formula & space group & case & experimental value & method & remark & result \\
\hline
cubic SrTiO3 & Pm-3m & - & shear modulus = 116.78 GPa (perovskite, cubic, 298 K, Hill average of single-crystal constants, ultrasonic pulse), Young's modulus = 267 GPa, C11 = 316 GPa (cubic perovskite), C12 = 102.5 GPa (cubic, single crystal), C44 = 123 GPa (cubic, single crystal), Poisson's ratio = 0.237 & rigid-ion Morse (force field) & - & Hill shear modulus 96.33 GPa; Hill Young's modulus E_H 242.8 GPa; elastic stiffness coefficient c11 255.2 GPa; elastic stiffness coefficient c12 125.9 GPa; elastic stiffness coefficient c44 125.9 GPa; Poisson's ratio (Hill) 0.261 \\
Ge3SnSi2N8 & Pm & - & - & DFT (PBEsol) & doubtful & directional harmonic mean hole mass ⟨1/m_h*⟩⁻¹ 1.717 m_e \\
Zr3Si3N8 & R3 & neutral vacancy on the N sublattice (V_N) (next to 3 Si), pure-element reservoirs, 28-atom supercell & - & DFT (PBE) & doubtful: it includes the strain energy of another functional's geometry & ΔE_f 4.4 eV \\
MoRu2Al & Fm-3m & (110) facet, 8.6 Å thin film & - & DFT (PBE) & - & calculated E_gap 0.0 eV \\
NiSi & - & (001) film, about 8 Å thick, with Al for the outermost Si & - & DFT (PBE) & doubtful & density of states within about 0.2 eV of the Fermi energy 0.408 states/eV per atom \\
Co3Al2Fe & P-3m1 & - & - & EAM (force field) & - & compression modulus 162 GPa \\
Pt4GeSi3 & Pm & - & - & PET-MAD-S 1.6 (machine-learned potential) & - & V/N 15 Å³ per atom \\
CdZnBr4 & C2/m & freestanding sheet, 2-layer-thick film & - & PET-OMAD-S+D3(BJ) (machine-learned potential) & - & cleaving energy 0.3 J m-2 \\
ZrSiO4 & I-4m2 & (100) facet, 7.5 Å thin film & - & HSE06@PBE & - & valence band maximum below the vacuum level 7.1 eV \\
RuPdZnPb & P4mm & (110) facet, 4.6 Å thin film & - & rev-vdW-DF2 & doubtful: it includes the strain energy of another functional's geometry & surface formation energy 0.7 J m-2 \\
Si3Ge2Sn & P3m1 & As substituting for Ge (next to 4 Si), under +1% of biaxial strain in the (0001) plane (on the ordered crystal's own axes), 1 in 8 & - & HSE06 hybrid DFT & - & calculated highest occupied to lowest unoccupied eigenvalue gap 0.000 eV \\
CoNiBr4 & C2/m & - & - & rev-vdW-DF2 & - & V/N 23 Å³ per atom \\
AgTlTe & Pnma & (010) surface, 9.9 Å film & - & DFT (PBE) & doubtful: the cells may differ in a second way, such as a distortion that only some of them made, so their differences needn't come from the stated change & electron affinity χ 3.5 eV \\
BiSbI6 & R3 & freestanding sheet, 3-layer-thick film & - & PBE+D3(BJ) & - & calculated direct gap E_g,dir 2.181 eV \\
SrAl2Si2 & P-3m1 & Ga substituting for Si (Ga_Si), 1 of 12 replaced & - & DFT (PBE) & - & energy of substitution 0.4 eV \\
KAlMo2O8 & P-3m1 & (10-10) facet, 9.7 Å thin film & - & DFT-LDA & - & electron affinity χ 6.1 eV \\
WMoN2 & P3m1 & neutral vacancy on the N sublattice (V_N) (next to 3 Mo and 1 W), pure-element reservoirs, 36-atom supercell & - & DFT (PBEsol) & - & ΔE_f 1.5 eV \\
GaAlNP & P3m1 & (11-20) facet, 3.5 Å thin film & - & DFT-LDA & - & electron affinity χ 3.4 eV \\
GaAl3N4 & P3m1 & C substituting for N (C_N) (site 1 of 4), 1 of 16 replaced & - & DFT (PBE) & doubtful & total magnetic moment per cell 0.375 Bohr magnetons; highest spin moment of any atom 0.235 Bohr magnetons \\
DyVO4 & I41/amd & - & volume = 13.34 Å³/atom (diffraction) & MACE-MPA-0 (machine-learned potential) & - & V/N 14 Å³ per atom \\
PdCu4Al4Sn & Cm & neutral interstitial Sn (Sn_i), pure-element reservoirs, 30-atom supercell & - & PET-MAD-S 1.6 (machine-learned potential) & - & ΔE_f 2.7 eV \\
romarchite (SnO) & - & freestanding sheet, 2-layer-thick film & SnO (P4/nmm): optical gap = 4.2 eV (nanostructure, 1 layer, electron energy-loss onset) & LDA (VWN) & - & calculated E_gap 1.0 eV \\
CuGaSSe & P3m1 & (11-20) facet, 3.9 Å thin film & - & DFT (PBE) & - & electron affinity χ 3.8 eV \\
TaSiC2 & P3m1 & neutral Ta-on-Si antisite (Ta_Si) (site 1 of 3), pure-element reservoirs, 36-atom supercell & - & PET-OMat-S (machine-learned potential) & - & ΔE_f 0.0 eV \\